First-principles data

Formula  Space group  Theory  Reuss bulk modulus at room temperature from dispersion-corrected r2SCAN [GPa]  experiment
ZnAlPS  R3m, #160  r²SCAN+rVV10, Reuss's bound at 300 K  83.0  -
Li<sub>3</sub>YBi<sub>2</sub>  P-3m1, #164  r²SCAN+rVV10, Reuss's bound at 300 K  39.7  -
Th<sub>4</sub>Bi<sub>3</sub>  I-43d, #220  r²SCAN+rVV10, Reuss's bound at 300 K  73.0  -
MgZn<sub>2</sub>Te<sub>3</sub>  Cc, #9  r²SCAN+rVV10, Reuss's bound at 300 K  45.8  -
InAl<sub>2</sub>As<sub>3</sub>  Cc, #9  r²SCAN+rVV10, Reuss's bound at 300 K  70.0  -
rhombohedral germanium telluride  -  r²SCAN+rVV10, Reuss's bound at 300 K  31.0  bulk modulus = 38.7 GPa (rhombohedral, ceramic, 300 K, derived from ultrasonic sound velocities)
BaGe<sub>7</sub>P<sub>12</sub>  R-3, #148  r²SCAN+rVV10, Reuss's bound at 300 K  50.5  -
CuGeAsTe  R3m, #160  r²SCAN+rVV10, Reuss's bound at 300 K  63.2  -
Mg<sub>2</sub>CdSeS<sub>2</sub>  Cmc2<sub>1</sub>, #36  r²SCAN+rVV10, Reuss's bound at 300 K  56.8  -
CuIn2PS2  I-4m2  r²SCAN+rVV10, Reuss's bound at 300 K  71.5  -
zinc-blende ZnS  F-43m  r²SCAN+rVV10, Reuss's bound at 300 K  79.0  bulk modulus = 78 GPa (cubic, polycrystal, 293 K, isotropic average from single-crystal data)
LaLuAl<sub>4</sub>  F-43m, #216  r²SCAN+rVV10, Reuss's bound at 300 K  76.0  -
CaGeSe2  Pm  r²SCAN+rVV10, Reuss's bound at 300 K  41.5  -